Computed values

| crystal | symmetry | system | measured | method | remark | result |
|---|---|---|---|---|---|---|
| ordered GeAs0.5P0.5 | - | sheet | - | PET-OMAD-S (machine-learned potential) | - | formation energy 0.01 eV/atom |
| CaCo2As2 | I4/mmm | (101) surface, 11.2 Å film | - | LDA | - | total magnetic moment per atom 0.03 μ_B/atom |
| Co2HfSi2 | I4/mmm | neutral Hf vacancy, under -1.5% of biaxial strain in the (001) plane (on the ordered crystal's own axes), 25-atom cell | - | PBE | - | mean outward NN displacement Δr around the defect -0.003 Å; max. displacement of host atoms 0.082 Å |
| diamond-cubic germanium | Fd-3m | (111) surface, 16.4 Å film with H-terminated surfaces | - | PBEsol | - | calculated bandgap 0.27 eV |
| rock-salt magnesium oxide | - | (110) surface, film thickness 10.5 Å | bulk MgO (rock-salt, Fm-3m): band gap = 7.8 eV (approximate) | LDA | - | calculated bandgap 2.05 eV |
| Ti3Ag intermetallic | Imm2 | - | Ti3Ag (P4/mmm): volume = 17.31 Å³/atom (diffraction) | PBE | - | V/N 17.3 A^3/atom |
| Fe3Co2Ir2In intermetallic | Pmmm | - | - | PBEsol | - | ρ 12.43 g cm⁻³; mean NN distance 2.522 Å; lattice parameter a 2.977 Å; cell parameter along the b axis 4.171 Å; unit-cell parameter c 8.444 Å; average distance from Ir to its 8 nearest neighbors 2.574 Å |
| ordered Hf0.5Zr0.5O2 | I41/a | Vac_Zr^×, 24 atoms/cell | - | PBE | - | mean outward NN displacement Δr around the defect 0.543 Å; max. displacement of host atoms 1.294 Å |
| GST124 (GeSb2Te4) | R3m | - | GeSb2Te4 (layered tetradymite-like, R-3m): formation enthalpy = -79.14 kJ/mol (298 K, silver-saturated, extrapolated from 455-505 K, EMF of galvanic cells) | PET-OMat-S (machine-learned potential) | doubtful: it includes the strain energy of another functional's geometry | formation energy -0.11 eV/atom |
| ZnSiCS | R3m | - | - | PET-OMat-S (machine-learned potential) | - | elastic modulus C44 70.92 GPa |
| ordered In0.375Ga0.5Al0.125P | Pm | Ru_Ga (site 2 of 4), on 1 of 8 sublattice sites | - | PBE | doubtful: the moment doesn't fit the electron count, so bands are partly filled on this k-mesh | total spin moment m_s of the cell 0.778 Bohr magnetons; largest single-site spin moment (m_max) 0.266 Bohr magnetons |
| thorium oxyselenide (ThOSe) | P4/nmm | H_i^×, 24 atoms/cell | - | r2SCAN | - | max. displacement of host atoms 0.048 Å |
| SrAg2Si2 (strontium silver silicide) | I4/mmm | Si_i^×, 25 atoms/cell | - | PBEsol | - | mean density of states in a window of roughly ±0.4 eV centred on E_F 0.255 states/eV per atom |
| LiCuClBr | P3m1 | (11-20) surface, film thickness 7.8 Å | - | WC | - | IP 4.70 eV |
| diamond cubic Si | Fd-3m | - | - | LDA | - | highest phonon frequency at q = 0 for the cell used in the calculation 520.5 cm⁻¹ |
| ordered Ge0.5Si0.5O2 | I41md | Si_Ge^×, 48 atoms/cell | - | PBE+D3(BJ) | - | calculated width of the largest electronic gap close to E_F 2.697 eV; calculated HOMO-LUMO energy gap ΔE_HL 2.697 eV |
| B20 manganese monosilicide | P213 | (001) surface, film thickness 8.9 Å | - | WC | - | total magnetic moment per atom 0.76 μ_B/atom |
| calcium diazenide (CaN2) | I4/mmm | C_N, on 1 of 16 sublattice sites | - | LDA | doubtful: it includes the strain energy of another functional's geometry | energy of substitution 0.97 eV |
| ThCr2Si2-type BaRh2As2 | I4/mmm | - | - | PBEsol | - | formation energy -0.84 eV/atom |
| ordered Hf0.5Ti0.5Si2 | P21/m | Vac_Hf^×, 24 atoms/cell | - | WC | - | mean density of states in a window of roughly ±0.4 eV centred on E_F 0.299 states/eV per atom |
| FeSbO4 | Cmmm | - | - | r2SCAN | - | largest single-site spin moment (m_max) 3.943 Bohr magnetons |
| ordered CdS0.75Se0.25 | Cm | (010) surface, film thickness 6.4 Å | - | PBE0@PBE | - | calculated bandgap 3.48 eV |
| gamma-InSe | R3m | sheet, 2 layers | InSe (layered, R3m): electron affinity = 4.45 eV (few layers) | LDA | - | EA 4.70 eV |
| CoCuAl2 intermetallic | P4/mmm | (110) surface, film thickness 8.1 Å | - | LDA | doubtful: it includes the strain energy of another functional's geometry | specific surface energy 1.89 J/m² |